{"formula": "Sr₂Mn₂SbAs₃", "sg": "Imm2, orthorhombic", "xc": "r²SCAN", "mass density [g/cm^3]": 5.34, "E_hull (compound itself excluded from the hull) [meV per atom]": -10, "atomization energy per atom [eV per atom]": 3.57}
{"formula": "Si₇B", "sg": "I4̄2m, tetragonal", "xc": "GGA-PBE", "formation enthalpy [eV per atom]": 0.09}
{"formula": "YbNiSi₂", "sg": "Cmcm, orthorhombic", "xc": "r²SCAN", "formation enthalpy [eV per atom]": -0.76}
{"formula": "Hf3Zr3N", "sg": "R3", "xc": "r²SCAN", "mass density [g/cm^3]": 9.72, "E_hull (compound itself excluded from the hull) [meV per atom]": 15, "atomization energy per atom [eV per atom]": 6.45, "electronic DOS g(EF) [per eV per atom]": 0.76}
{"formula": "RbBaIrH6", "sg": "F-43m", "xc": "HSE", "calculated min. direct gap [eV]": 4.41}
{"formula": "La₆O₅I₆", "sg": "Pmm2, orthorhombic", "xc": "HSE", "calculated bandgap [eV]": 1.19}
{"formula": "CsCrF₃", "sg": "P3₁21, trigonal", "xc": "r²SCAN+U", "V/N [Å3/atom]": 16.6}
{"formula": "Eu₂Ti₂O₇", "sg": "C2/m, monoclinic", "xc": "r²SCAN", "calculated bandgap [eV]": 0.67}
{"formula": "SrLu2Te4", "sg": "C2/m", "xc": "r²SCAN+rVV10", "V/N [Å3/atom]": 35.0}
{"formula": "Hf8Pt3B6", "sg": "Cmmm", "xc": "r²SCAN", "V/N [Å3/atom]": 14.2}
{"formula": "TlLaO2Cl2", "sg": "P4mm", "xc": "r²SCAN+rVV10", "O p-orbital contribution to the top of the valence band [%]": 74}
{"formula": "Ca₂MnTeO₆", "sg": "R3̄, rhombohedral", "xc": "r²SCAN+U", "formation enthalpy [eV per atom]": -2.39}
{"formula": "CuMnO₂", "sg": "P4₂/mmc, tetragonal", "xc": "HSE", "Eg (HSE06) [eV]": 1.47}
{"formula": "Mg₂NbN₃", "sg": "C2/c, monoclinic", "xc": "r²SCAN", "ion-clamped dielectric constant (r²SCAN)": 9.39}
{"formula": "NaMnF₄", "sg": "P2₁/c, monoclinic", "xc": "r²SCAN", "V/N [Å3/atom]": 12.8, "measured": "volume 12.78 Å³/atom (diffraction)"}
{"formula": "CsNiMoCl6", "sg": "P-6m2", "xc": "r²SCAN+U+rVV10", "mass density [g/cm^3]": 3.11, "E_hull (compound itself excluded from the hull) [meV per atom]": 61}
{"formula": "NaP₂ON₃", "sg": "P1, triclinic", "xc": "HSE", "calculated bandgap [eV]": 6.34}
{"formula": "KNaO", "sg": "P4/nmm", "xc": "HSE", "magnetization M [Bohr magnetons per atom]": 0.00}
{"formula": "Rb2Au3Tl", "sg": "Pmma", "xc": "GGA-PBE", "mass density [g/cm^3]": 8.57, "atomization energy per atom [eV per atom]": 2.40, "electronic DOS g(EF) [per eV per atom]": 0.11}
{"formula": "Mn₂Au₃", "sg": "I4/mmm, tetragonal", "xc": "r²SCAN", "formation enthalpy [eV per atom]": -0.33}
{"formula": "ZnHf(BO₃)₂", "sg": "P3̄1c, trigonal", "xc": "GGA-PBE", "mass density [g/cm^3]": 5.84, "atomization energy per atom [eV per atom]": 6.36}
{"formula": "CsGaO₂", "sg": "P2₁2₁2₁, orthorhombic", "xc": "GGA-PBEsol", "formation enthalpy [eV per atom]": -1.84}
{"formula": "CsMnTe₂", "sg": "I4̄m2, tetragonal", "xc": "r²SCAN+rVV10", "mass density [g/cm^3]": 5.00, "E_hull (compound itself excluded from the hull) [meV per atom]": 153, "atomization energy per atom [eV per atom]": 3.07, "electronic DOS g(EF) [per eV per atom]": 0.40}
{"formula": "LiBi2O5(OH)", "sg": "P1", "xc": "r²SCAN+rVV10", "formation enthalpy [eV per atom]": -1.10}
{"formula": "ThSn2", "sg": "Cmcm", "xc": "r²SCAN", "V/N [Å3/atom]": 28.6, "measured": "volume 27.79 Å³/atom (diffraction)"}
{"formula": "Zr₂TiO₃", "sg": "P6̄2m, hexagonal", "xc": "r²SCAN+U", "remark": "the magnetic order is undecided", "maximum local moment m_max [Bohr magnetons]": 0.31, "saturation magnetisation μ_0M_s [T]": 0.00, "absolute spin polarisation at the Fermi level [%]": 0.0, "energy of the lowest non-ferromagnetic order relative to the ferromagnetic state [meV per magnetic atom]": -3}
{"formula": "Na₂Cd₂O₃", "sg": "F4̄3m, cubic", "xc": "r²SCAN+U", "formation enthalpy [eV per atom]": -1.31}
{"formula": "MgPdAg", "sg": "P3̄m1, trigonal", "xc": "r²SCAN", "calculated bandgap [eV]": 0.00}
{"formula": "CdBe₃Te₄", "sg": "I4̄2m, tetragonal", "xc": "GGA-PBE", "magnetization M [Bohr magnetons per atom]": 0.00}
{"formula": "TiGaGe", "sg": "I41/amd", "xc": "r²SCAN", "V/N [Å3/atom]": 15.8}
{"formula": "Rb3FeO5", "sg": "I4/mcm", "xc": "r²SCAN", "formation enthalpy [eV per atom]": -1.40}
{"formula": "K2HfCl6", "sg": "P21/c", "xc": "r²SCAN", "magnetization M [Bohr magnetons per atom]": 0.00}